Computed values

When pyrite-type palladium diselenide(001) (film thickness 6.3 Å) is calculated with SevenNet-0 (machine-learned potential), the surface formation energy is -0.02 J/m2.

When CdPb3Se4 in No. 221 is calculated with PET-OMAD-S (machine-learned potential) (remark: doubtful: the cell and its end members may not have kept one structure), the excess enthalpy over a mechanical mixture of Fm-3m PbSe and Fm-3m CdSe is 35.81 meV atom⁻¹.

We ran DFT (PBEsol) on the (100) surface of FeB-type TiSi in Pnma (13.1 Å film) (remark: doubtful: it includes the strain energy of another functional's geometry) and found that its surface formation energy is 2.54 J/m2.

We ran PET-MAD-S 1.6 (machine-learned potential) on the (110) surface of TiHfCN in P4/mmm (6.7 Å film) and found that its surface formation energy is 1.75 J/m2.

We ran rSCAN on cubic gallium(III) arsenide and found that its calculated energy band gap is 0.92 eV. Measurements on it find a band gap of 1.43 eV (bulk).

We ran r2SCAN meta-GGA on a sheet of Sn2Si2S2Te3Se3 (remark: doubtful: it includes the strain energy of another functional's geometry) and found that its alloy formation energy referenced to the corresponding SnSiSSe3 and SnSiSTe3 sheets is 12.17 meV atom⁻¹.

We ran DFT (PBE) on rock salt tin arsenide(110) in No. 225 (film thickness 6.1 Å) (remark: doubtful: it includes the strain energy of another functional's geometry) and found that its surface formation energy is 0.55 J/m2.

We ran DFT-LDA on pseudobrookite-type magnesium dititanate(001) (film thickness 4.9 Å) and found that its EA is 3.52 eV.

We ran DFT (PBEsol) on ordered Rb0.25Na0.75 in No. 225 and found that its formation energy per atom is 0.05 eV per atom.

We ran GFN1-xTB (tight binding) on ordered Sn0.625Si0.25Ge0.125 in No. 121 and found that its volume per atom is 29.1 Å³/atom.

When CaF2-type nickel disilicide(111) (film thickness 15.6 Å) is calculated with DFT (PBE), the work function Φ is 4.57 eV. When NiSi2 (Fm-3m) is measured, the work function is 5.03 eV.

We ran DFT-LDA on Sb substituting for Ge in Sn2HfGeN4 in Cm (1 in 4) (remark: doubtful: the moment doesn't fit the electron count, so bands are partly filled on this k-mesh) and found that its calculated largest energy gap near the Fermi level is 0.798 eV and its calculated HOMO-LUMO gap is 0.000 eV.

We ran HSE06 hybrid DFT on 2H-silicon carbide(10-10) (13.3 Å film with H-terminated surfaces) and found that its valence band maximum below the vacuum level is 5.54 eV.

When ordered Zr0.5Ti0.5O2 in No. 7 is calculated with r2SCAN meta-GGA, the unit-cell parameter a is 4.976 angstrom, the lattice parameter b is 4.960 angstrom, the length of lattice vector c is 5.371 angstrom, the theoretical density is 5.117 g/cm3, the avg. NN distance rNN is 1.918 angstrom and the angle β between the conventional lattice vectors a and c is 96.10 °. In the lab, Zr0.5Ti0.5O2 (orthorhombic, Pbcn) shows a density of 5.15 g/cm³ (theoretical density from unit cell).

When Si2GeC in No. 115 is calculated with rev-vdW-DF2, the volume per atom is 15.4 Å³/atom.

We ran DFT (PBE) on Al_Ge in ordered Ge1.5Si1.5N4 in No. 166 (1 out of 6) and found that its unit-cell parameter a is 5.676 angstrom, its length of lattice vector c is 13.99 angstrom, its average of the 6 shortest interatomic distances from the doping site is 1.990 angstrom and its change in cell volume per atom is -0.464 %.

When AlVSe4 in No. 10 is calculated with optB86b-vdW, the density of states N(E) averaged over approximately EF ± 0.2 eV is 0.445 states/eV per atom, the DOS spin polarization near EF is 30.77 % and the largest local spin magnetic moment μ_spin is 0.321 μ_B.

We ran DFT (PBEsol) on Ta2NbC3 in I4/mmm and found that its density of states N(E) averaged over approximately EF ± 0.4 eV is 0.307 states/eV per atom.

When PtSeTe(11-20) in No. 156 (film thickness 7.8 Å) is calculated with DFT-LDA, the work function Φ is 5.27 eV.

When ordered Ge0.5Si0.5N in No. 122 is calculated with DFT-LDA, the density of states N(E) averaged over approximately EF ± 0.4 eV is 0.108 states/eV per atom.

We ran DFT (PBEsol) on the (010) surface of B3SbAs2 in Imm2 (20.9 Å film) (remark: doubtful) and found that its work function Φ is 4.77 eV.

When a sheet of Sn3S2Se4 in No. 8 (1-layer-thick film) is calculated with PBE+D3(BJ), the avg. NN distance rNN is 2.653 angstrom, the thickness d from the bottommost to the topmost atom is 3.264 angstrom, the unit-cell parameter a is 3.776 angstrom and the lattice parameter b is 19.58 angstrom.

When alpha-gallium(III) nitride is calculated with DFT (PBE), the volume per atom is 11.8 Å³/atom. In the lab, it shows a volume of 11.52 Å³/atom (diffraction).

We ran DFT (PBEsol) on KLaTiO4(100) in No. 129 (film thickness 9.5 Å) and found that its surface formation energy is 0.87 J/m2.

When ordered TiSi0.5Ge0.5 in No. 47 is calculated with MACE-MPA-0 (machine-learned potential), the formation energy per atom is -0.49 eV per atom.

When a sheet of bismuth tribromide is calculated with LAK, the calculated energy band gap is 3.63 eV.

We ran LAK on GeSi4C4Sn in No. 8 (remark: doubtful) and found that its density of states N(E) averaged over approximately EF ± 0.4 eV is 0.093 states/eV per atom.

We ran DFT (PBEsol) on Fe substituting for W in Ta2WMo2C5 in P3m1 (1 in 4) and found that its substitutional energy is 1.45 eV.

When AsVO4 in No. 63 is calculated with DFT-LDA, the net spin moment is 0.33 Bohr magnetons per atom.

We ran DFT (PBEsol) on SnSi2CGe2(100) in No. 44 (film thickness 7.2 Å) and found that its avg. NN distance rNN is 2.178 angstrom, its slab thickness d between the centres of the outermost atoms is 6.377 angstrom and its minimum nearest-neighbour distance is 1.823 angstrom.

We ran DFT (PBE) on HfTiVN3 in P-3m1 and found that its density of states N(E) averaged over approximately EF ± 0.4 eV is 0.540 states/eV per atom.

When ordered Ge0.8Si0.2(100) in No. 12 (5.7 Å film with H-terminated surfaces) is calculated with HSEsol (remark: doubtful: the cell's symmetry or starting geometry may have kept it from a lower structure), the valence band maximum below the vacuum level is 5.44 eV.